Simulation summary

Compound, Space group, Case, Functional, Remark, Result, observed
Mo2Rh, Fm-3m, at 3 GPa, DFT-LDA, -, density of states within about 0.2 eV of the Fermi level 1.062 states/eV per atom; mean Fermi velocity 3.887 10⁵ m/s, -
Hf₄CN₃, Cmmm, -1.5% uniaxial strain along [010], DFT (PBEsol), -, "density of states within about 0.2 eV of the Fermi level 0.238 states/eV per atom; energy relative to the unstrained cell 5.124 meV/atom; uniaxial stress, positive in tension -9.751 GPa", -
Ca₂HgH₆, I4/mmm, -, LAK, -, density of states within about 0.2 eV of the Fermi level 0.051 states/eV per atom, -
Ti₂GeSi₃, C2, -, r2SCAN meta-GGA, -, density of states within about 0.2 eV of the Fermi level 0.334 states/eV per atom, -
yttrium nickel borocarbide (YNi₂B₂C), I4/mmm, "+2% biaxial strain in the (001) plane, other dimensions held", vdW-DF-cx, -, "density of states within about 0.2 eV of the Fermi level 0.479 states/eV per atom; energy relative to the unstrained cell 11.73 meV/atom; mean in-plane stress, positive in tension 7.937 GPa", -
SnSbF, P-6m2, -, DFT (PBEsol), -, density of states within about 0.2 eV of the Fermi level 0.481 states/eV per atom; mean Fermi velocity 6.925 10⁵ m/s, -
tetragonal BaNi₂As₂, I4/mmm, at 6 GPa, RPBE, -, density of states within about 0.2 eV of the Fermi level 0.748 states/eV per atom, -
MnVP₂Br₂, Pm, -, DFT (PBEsol), -, density of states within about 0.2 eV of the Fermi level 0.737 states/eV per atom; spin polarisation near the Fermi level -48.11 %; largest spin moment on one atom 1.643 μB, -
Sn₇Si₃, Imm2, -, vdW-DF, -, density of states within about 0.2 eV of the Fermi level 0.555 states/eV per atom, -
W₂Mo, P-3m1, -, optB88-vdW, -, density of states within about 0.2 eV of the Fermi level 0.518 states/eV per atom; mean Fermi velocity 7.856 10⁵ m/s, -
Ti₂MnOs, Fm-3m, -, DFT (PBE), -, density of states within about 0.2 eV of the Fermi level 0.652 states/eV per atom; mean Fermi velocity 4.279 10⁵ m/s; spin polarisation near the Fermi level -33.93 %; largest spin moment on one atom 0.737 μB, -
body-centered cubic columbium, -, -, AM05, -, "density of states within about 0.2 eV of the Fermi level 1.485 states/eV per atom; mean Fermi velocity 5.710 10⁵ m/s; Drude plasma energy (mean over directions) 9.413 eV; resistivity times mean free path, ρλ (mean over directions) 3.847 10⁻¹⁶ Ω m²", "plasma energy = 7.21 eV (from infrared Drude fit, optical), product of resistivity and mean free path = 3.7 10⁻¹⁶ Ω m² (the empirical constant of Goodman and Kuhn)"
Bi₂InN₃, I4/mmm, -, RPBE, doubtful, density of states within about 0.2 eV of the Fermi level 0.043 states/eV per atom, -
thorium digermanide (ThGe₂), I4₁/amd, -2.25% biaxial strain in the (001) plane, revTPSS, -, density of states within about 0.2 eV of the Fermi level 0.438 states/eV per atom, -
AuCuSn₂, Pmma, +3% shear strain between [100] and [001], DFT-LDA, -, density of states within about 0.2 eV of the Fermi level 0.342 states/eV per atom; energy relative to the unstrained cell 2.397 meV/atom; shear stress 1.266 GPa, -
Li₂NbSe₂, P-4m2, on the lattice of Li2CrSe2, DFT (PBEsol), -, density of states within about 0.2 eV of the Fermi level 1.046 states/eV per atom, -